Calculated properties

We ran MACE-MPA-0 (machine-learned potential) on N4 Ta1 Ti2 Zr1 in P4mm and found that its elastic stiffness coefficient c44 is 78.19 GPa, its VRH Poisson's ratio is 0.316, its polycrystalline P-wave velocity is 7.074 km/s, its polycrystalline transverse sound velocity is 3.671 km/s and its θ_D from the mean sound velocity is 555.2 K. We ran DFT (PBEsol) on cubic zirconium(III) nitride (pressurized to 10 GPa) and found that its elastic stiffness coefficient c44 is 123.3 GPa, its VRH Poisson's ratio is 0.268, its polycrystalline P-wave velocity is 8.406 km/s, its polycrystalline transverse sound velocity is 4.732 km/s and its θ_D from the mean sound velocity is 696.3 K. As measured, ZrN (B1, Fm-3m) at ambient pressure has a Debye temperature of 515 K (calorimetric, computed per mole of metal atoms only, low-temperature specific heat). As measured, ZrN (Fm-3m) at ambient pressure has a Poisson's ratio of 0.25. As measured, ZrN (rock salt, Fm-3m) at ambient pressure has a C44 of 138 GPa. We ran DFT (PBEsol) on zircon-type hafnium(IV) silicate and found that its elastic stiffness coefficient c44 is 112.2 GPa, its VRH Poisson's ratio is 0.296, its polycrystalline P-wave velocity is 7.394 km/s, its polycrystalline transverse sound velocity is 3.982 km/s and its θ_D from the mean sound velocity is 600.7 K. When Hg1 Mg1 S2 in P3m1 is calculated with PET-MAD-S 1.6 (machine-learned potential), the elastic stiffness coefficient c44 is 14.33 GPa, the VRH Poisson's ratio is 0.367, the polycrystalline P-wave velocity is 3.980 km/s, the polycrystalline transverse sound velocity is 1.827 km/s and the θ_D from the mean sound velocity is 211.2 K. We ran PET-OMat-S (machine-learned potential) on TiMoSi in P3m1 and found that its elastic stiffness coefficient c44 is 55.30 GPa, its VRH Poisson's ratio is 0.401, its polycrystalline P-wave velocity is 5.470 km/s, its polycrystalline transverse sound velocity is 2.224 km/s and its θ_D from the mean sound velocity is 296.8 K. When wurtzite boron nitride is calculated with PET-OMAD-S (machine-learned potential), the elastic stiffness coefficient c44 is 313.8 GPa, the highest phonon frequency at q = 0 for the cell used in the calculation is 1130 1/cm, the VRH Poisson's ratio is 0.128, the polycrystalline P-wave velocity is 15.54 km/s, the polycrystalline transverse sound velocity is 10.14 km/s and the θ_D from the mean sound velocity is 1835 K. Experimentally, it has a longitudinal speed of sound of 16000 m/s (wurtzite, orientational average, inelastic X-ray scattering), a transverse speed of sound of 11450 m/s (wurtzite, orientational average, inelastic X-ray scattering) and a Debye temperature of 1460 K (w-BN (wurtzite)). Experimentally, BN (cubic, F-43m) has a Poisson's ratio of 0.12 (polycrystal, 298 K). We ran DFT (PBEsol) on HgZnSe2 in P3m1 and found that its elastic stiffness coefficient c44 is 16.81 GPa, its VRH Poisson's ratio is 0.348, its polycrystalline P-wave velocity is 3.418 km/s, its polycrystalline transverse sound velocity is 1.648 km/s and its θ_D from the mean sound velocity is 187.2 K. We ran PET-OMAD-S (machine-learned potential) on chalcopyrite copper indium ditelluride (pressurized to 1.5 GPa) and found that its elastic stiffness coefficient c44 is 25.68 GPa, its VRH Poisson's ratio is 0.356, its polycrystalline P-wave velocity is 3.580 km/s, its polycrystalline transverse sound velocity is 1.691 km/s and its θ_D from the mean sound velocity is 184.6 K. In experiments on CuInTe2 (I-42d), the longitudinal speed of sound is 3.52 km/s (at room temperature, by ultrasonic pulse-echo, on a polycrystal) and the transverse speed of sound is 1.85 km/s (at room temperature, by ultrasonic pulse-echo, on a polycrystal). In experiments on CuInTe2 (chalcopyrite, I-42d) at ambient pressure, the Debye temperature is 195 K. In experiments on CuInTe2 (I-42d) at ambient pressure, the Poisson's ratio is 0.313.